Compound  Space group  Case  Theory  Remark  Calculated electronic band gap [eV]  measured
ordered Sc₀.₆Al₀.₄N  R-3m, #166  -4.5% biaxial strain in the (0001) plane, other dimensions held  AM05  -  0.19  -
Ti₄CN  I-4m2, #119  -1% biaxial strain in the (001) plane  rev-vdW-DF2  -  0.00  -
Sr₂K₂Si₂O₇  P-3, #147  -  HSE06@PBE  -  4.74  -
MoWS₂Se₂  P3m1, #156  -  DFT (LDA)  -  0.76  MoWS2Se2 (alloy, P63/mmc): optical gap = 1.74 eV (nanostructure, UV-Vis absorbance)
RuPbO₃S  Amm2, #38  -  DFT-PBE  -  0.00  -
Ag2Li2Ta3NbO12  R3  -  HSE06@PBE  -  4.08  -
MoNbN₂  P-3m1, #164  -1% uniaxial strain along [0001]  DFT-PBE  -  0.00  -
WSeTe  -  two-dimensional crystal, on the lattice of TiSeTe  DFT-HSE06  -  1.13  -
Rb₂Mg₂SbBi  P4mm, #99  -1% uniaxial strain along [001]  GW (G₀W₀@PBE)  -  1.02  -
WNbSi  P-62m, #189  -  WC  -  0.00  -
MgSc7  P-6m2  -1.2% biaxial strain in the (0001) plane  LAK  -  0.00  -
CuZn  Pmma, #51  -  BLYP  -  0.00  CuZn (Pm-3m): band gap = 0 eV (metallic, no gap)
GeSi₁₁  Cm, #8  -  DFT-PBE  -  0.59  -
IrTi₅Hf₂Si₈  Pm, #6  +2.4% biaxial strain in the (010) plane  DFT-PBEsol  -  0.00  -
TaHf₂LaO₈  I-4, #82  -  DFT-r2SCAN  -  4.41  -
ordered Hf₀.₅Ti₀.₅O₂  Pc, #7  -  PBEsol0  -  5.13  Hf0.5Ti0.5O2 (orthorhombic, Pbcn): optical gap = 3.42 eV (nanostructure, nanocrystalline sputtered film, allowed indirect transition, optical transmission)
Zr₂HfO₆  Immm, #71  -  DFT-PBEsol  -  3.39  -
zinc-blende cadmium(II) selenide  -  -  HSE06@PBE  -  1.46  band gap = 1.7 eV (zincblende, 300 K)
epsilon-indium(II) selenide  P-6m2, #187  -  GW (G₀W₀@PBE)  -  0.82  band gap = 1.31 eV (4 K, near-band-edge photoluminescence peak)
Hg3S2Se  Cm  -  DFT-r2SCAN  -  0.00  -
Ta₂LiRbO₆  Pmm2, #25  -  DFT (LDA)  -  2.03  -
Cu₃TaSe₄ (copper tantalum selenide)  P-43m, #215  -  PBEsol0  -  3.28  optical gap = 2.35 eV (at an unstated temperature, by optical absorption)
TiSi₂TaC₄  P3m1, #156  -1.5% uniaxial strain along [0001]  DFT-PBE  -  0.00  -
MoWAl  Imm2, #44  at 8 GPa  DFT-PBE  -  0.00  -
MoWS₃Te  P3m1, #156  +0.75% shear strain between [1-100] and [0001]  PBE0@PBE  -  1.56  -
AlY₂BN₄  Cm, #8  at 2.5 GPa  PBE0@PBE  -  3.65  -
ZrSiN2O  Cc  on the lattice of GeSiN2O  rev-vdW-DF2  -  3.22  -
GeGa2Sb2S7  P3m1  -  DFT-HSE06  -  0.81  -
AlGaS₃  Cc, #9  -0.75% biaxial strain in the (001) plane  DFT-r2SCAN  -  2.79  -
fluorite-type cobalt disilicide  Fm-3m, #225  +1% biaxial strain in the (001) plane  DFT-PBEsol  -  0.00  -
YScN2  P3m1  -1% biaxial strain in the (0001) plane  DFT-PBEsol  -  0.00  -
PbSc₂ZnO₆  P-6m2, #187  -  DFT-r2SCAN  doubtful: the gap is so narrow that the bands may be crossed or inverted  0.13  -